DFT results

We ran PBEsol on CdAl2O4 (space group P21/m) and found that its volume is 10.4 Å³/atom.
We ran PET-MAD-S 1.6 (machine-learned potential) on TiO2(B) (space group C2/m) and found that its volume is 11.9 Å³/atom. Experimentally, TiO2 (P42/mnm) has a volume of 10.38 Å³/atom (diffraction).
When InVO4 (space group Cmcm, #63) (pressurized to 5 GPa) is calculated with BLYP, the volume is 13.9 Å³/atom. In the lab, InVO4 (Cmcm) at ambient pressure shows a volume of 13.53 Å³/atom (diffraction).
We ran HSE06+D3 on CdSn3O4 (space group I4mm, #107) (pressurized to 2 GPa) and found that its volume is 16.0 Å³/atom.
We ran HSE06 on PdAg3Au3In5 (space group P3m1, #156) and found that its volume is 21.9 Å³/atom.
We ran rev-vdW-DF2 on 1T'-TaTe2 (space group C2/m) and found that its volume is 26.4 Å³/atom. In experiments on it, the volume is 26.32 Å³/atom (diffraction).
We ran PBEsol on In3Ga4AlP8 (space group Pm, #6) and found that its volume is 22.0 Å³/atom.
We ran r²SCAN on In5AlAs6 (space group Pm, #6) and found that its volume is 27.4 Å³/atom.
We ran MACE-MPA-0+D3(BJ) (machine-learned potential) on CH7N7O4 (space group Pc, #7) (remark: doubtful: it relaxed to a cell whose proportions differ from the given one's by over 8%) and found that its volume is 9.6 Å³/atom. As measured, CH7N7O4 (Pc) has a volume of 9.59 Å³/atom (293 K, diffraction).
When W3Au (space group Pm-3n, #223) (under uniaxial strain of -1.6% in the [111] direction) is calculated with r²SCAN+SOC, the volume is 16.0 Å³/atom.
We ran PET-OMat-S (machine-learned potential) on PtCoCu6 (space group P4/mmm, #123) (biaxial ε∥ = +2.4%, (001) plane) and found that its volume is 12.4 Å³/atom.
We ran PBEsol on CuIn5 (space group P4/mmm, #123) (biaxial ε∥ = -4.5%, (100) plane) and found that its volume is 22.0 Å³/atom.
We ran MEAM (force field) on MoPd (space group R-3m) and found that its volume is 15.2 Å³/atom.
When Cd2Sn2STe3 (space group P4/mmm, #123) is calculated with WC, the volume is 27.6 Å³/atom.
We ran r²SCAN on Li2CuCl3 (space group I4/mmm, #139) and found that its volume is 16.5 Å³/atom.
When Ti4CoCu3 (space group I4mm) (-0.8% biaxial strain in the (001) plane) is calculated with HSE06, the volume is 13.9 Å³/atom.
When URhGa (space group P-62m, #189) is calculated with r²SCAN (remark: doubtful), the volume is 18.6 Å³/atom.
When zircon-type ScVO4 (space group I41/amd, #141) (under uniaxial strain of -1.2% in the [001] direction) is calculated with r²SCAN, the volume is 11.8 Å³/atom. In experiments on unstrained ScVO4 (I41/amd), the volume is 11.79 Å³/atom (296 K, diffraction).
We ran optB88-vdW on LaYSbAs (space group R3m, #160) and found that its volume is 29.9 Å³/atom.
We ran rVV10 on C4N5Te3 (space group P-1) and found that its volume is 16.5 Å³/atom.
We ran GFN1-xTB (tight binding) on SnSi8C (space group R3m) (at 9 GPa) and found that its volume is 18.8 Å³/atom.
We ran PBEsol on Mn2IrCo2PdGa2 (space group P-4m2) (+1.2% biaxial strain in the (001) plane) and found that its volume is 12.8 Å³/atom.
When SnCd4S3Se2 (space group C2/m) is calculated with r²SCAN, the volume is 22.2 Å³/atom.
We ran rev-vdW-DF2 on SnPtS4 (space group P3m1, #156) (biaxial ε∥ = -2%, (0001) plane) and found that its volume is 20.7 Å³/atom.
When PuOF (space group P4/nmm) is calculated with HSE06, the volume is 15.2 Å³/atom.
We ran PBEsol on CuAu-ordered CuGaS2 (space group P-4m2, #115) and found that its volume is 18.6 Å³/atom. As measured, CuGaS2 (I-42d) has a volume of 18.75 Å³/atom (diffraction).
We ran MACE-MPA-0 (machine-learned potential) on ScIrFeB2 (space group I-4m2, #119) and found that its volume is 11.4 Å³/atom.
We ran AM05 on MnCoPtNi (space group Pmmm, #47) and found that its volume is 11.8 Å³/atom.
When HgIrF6 (space group R-3) is calculated with r²SCAN+D3(BJ), the volume is 14.0 Å³/atom.
We ran r²SCAN on Ag2Al (space group Pnma, #62) and found that its volume is 16.4 Å³/atom.
When MnFe (space group Cmmm, #65) is calculated with PBEsol (remark: doubtful), the volume is 10.4 Å³/atom.
We ran r²SCAN+rVV10 on ZrSi (space group Cmmm, #65) and found that its volume is 18.1 Å³/atom. In experiments on ZrSi (Cmcm), the volume is 17.49 Å³/atom (diffraction).